tetragonal InP in P4<sub>2</sub>/mnm / PBEsol / volume: 26.8 Å³/atom [measured: InP (F-43m): volume = 25.03 Å³/atom (diffraction)]
gray Se / PET-OMat-S+D3(BJ) (machine-learned potential) / volume: 25.3 Å³/atom [measured: volume = 27.10 Å³/atom (diffraction)]
monoclinic NbPt<sub>2</sub>Ni in C2/m / r²SCAN+rVV10 / volume: 14.5 Å³/atom
PbHg2ZnSe4 in Pm / r2SCAN / volume: 28.7 Å³/atom